{"formula": "NbN", "sg": "Fm-3m", "xc": "WC", "volume [Å³ per atom]": 10.5, "experiment": "volume 10.52 Å³/atom (diffraction)"}
{"formula": "AgAu7In3Ni5", "sg": "Amm2, orthorhombic", "xc": "DFT-PBEsol", "volume [Å³ per atom]": 15.6}
{"formula": "Hf3N4Nb", "sg": "Cmmm, orthorhombic", "xc": "PET-OMAD-S (machine-learned potential)", "remark": "without LO-TO splitting", "highest zone-center phonon [cm⁻¹]": 575}
{"formula": "Sc2InGaN4", "sg": "C2", "xc": "PET-OMAD-S (machine-learned potential)", "formation energy [eV per atom]": -0.99}
{"formula": "ordered W0.5Mo0.5O3", "sg": "P4/mmm, tetragonal", "case": "at a pressure of 8 GPa", "xc": "DFT-PBEsol", "density of states within about 0.2 eV of the Fermi level [states/eV per atom]": 0.070}
{"formula": "zinc selenide", "sg": "P4/nmm, tetragonal", "xc": "rev-vdW-DF2", "formation energy [eV per atom]": -0.51, "experiment": "ZnSe (stilleite, F-43m): formation enthalpy -163 kJ/mol"}
{"formula": "Pb4S2SeTe", "sg": "Pmm2", "case": "at 4 GPa", "xc": "rev-vdW-DF2", "longest distance from Te to its first shell of neighbours [Å]": 3.041, "change in volume [%]": -8.628}
{"formula": "O5Sc2Zn2", "sg": "P63/mmc, hexagonal", "xc": "SevenNet-0 (machine-learned potential)", "formation energy [eV per atom]": -2.56}
{"formula": "ordered Sn1.5Ge0.5SiN4", "sg": "Pm, monoclinic", "case": "(010) biaxial strain, ε = +1.5%", "xc": "PBE0@PBE", "theoretical band gap [eV]": 2.95}
{"formula": "ordered Hf0.25Zr0.75O2", "sg": "Amm2, orthorhombic", "case": "-3% biaxial strain in (001), no Poisson relaxation", "xc": "DFT (r2SCAN)", "theoretical smallest direct gap [eV]": 4.958}
{"formula": "B2NP", "sg": "P-6m2, hexagonal", "xc": "rev-vdW-DF2", "hole mass (harmonic mean over directions) [m_e]": 0.122, "shear modulus (Hill average) [GPa]": 45.31, "Young's modulus (Hill average) [GPa]": 116.9, "elastic constant C11 [GPa]": 439.1, "elastic constant C12 [GPa]": 228.7}
{"formula": "manganese telluride", "sg": "P63/mmc, hexagonal", "case": "(11-20) biaxial strain, ε = +0.5%", "xc": "DFT-PBEsol", "volume [Å³ per atom]": 21.6, "experiment": "unstrained MnTe (P63/mmc): volume 24.89 Å³/atom (diffraction)"}
{"formula": "In6S5Te", "case": "two-dimensional structure", "xc": "DFT-PBE", "remark": "doubtful", "electron affinity [eV]": 4.38}
{"formula": "CrN3Ta2", "sg": "P-62m, hexagonal", "case": "at a pressure of 12 GPa", "xc": "DFT-PBEsol", "lattice constant a [Å]": 4.996, "lattice constant c [Å]": 2.847, "density [g/cm³]": 12.30, "mean distance to the nearest neighbour [Å]": 1.957, "shortest distance from Cr to its first shell of neighbours [Å]": 1.875, "longest distance from Cr to its first shell of neighbours [Å]": 1.875}
{"formula": "ordered BaZr0.5Ti0.5Se3", "sg": "P-3m1, trigonal", "case": "at a pressure of 1.5 GPa", "xc": "DFT-PBE", "density of states within about 0.2 eV of the Fermi level [states/eV per atom]": 0.310}
{"formula": "PtSrZn", "sg": "Ima2, orthorhombic", "xc": "DFT (LDA)", "density of states within about 0.2 eV of the Fermi level [states/eV per atom]": 0.424}
{"formula": "WO3", "sg": "Pm-3m", "case": "+1.5% biaxial strain in the (001) plane, other dimensions held", "xc": "DFT-PBE", "remark": "without LO-TO splitting", "highest zone-center phonon [cm⁻¹]": 537}
{"formula": "Nb2O8VW", "sg": "Pm, monoclinic", "case": "-1.5% strain applied along the [100] axis", "xc": "DFT-PBEsol", "longest distance from O to its first shell of neighbours [Å]": 2.068, "mean transverse strain [%]": 0.589}
{"formula": "TaNb2AsO10", "sg": "Pm", "xc": "optB86b-vdW", "hole mass (harmonic mean over directions) [m_e]": 1.720}
{"formula": "NiPtRh2", "sg": "P3m1, trigonal", "xc": "PET-OMat-S (machine-learned potential)", "elastic constant C44 [GPa]": 56.74, "Poisson's ratio (Hill average)": 0.337, "longitudinal speed of sound in a polycrystal [km/s]": 4.947, "transverse speed of sound in a polycrystal [km/s]": 2.450, "elastic Debye temperature [K]": 340.9}
{"formula": "germanium selenide", "case": "two-dimensional structure, -2% equibiaxial in-plane strain", "xc": "DFT-PBEsol", "electron affinity [eV]": 3.37}
{"formula": "Au3Ba2LaO7", "sg": "Pmmm, orthorhombic", "xc": "BLYP", "theoretical band gap [eV]": 0.00}
{"formula": "titanium dioxide-II", "sg": "Pbcn, orthorhombic", "xc": "DFT-PBE", "volume [Å³ per atom]": 10.5, "experiment": "TiO2 (P42/mnm): volume 10.41 Å³/atom (diffraction)"}
{"formula": "ordered W0.5Mo0.5SeTe", "sg": "P3m1, trigonal", "case": "(0001) biaxial strain, ε = +1%", "xc": "rev-vdW-DF2", "electron effective mass [electron masses]": 0.57}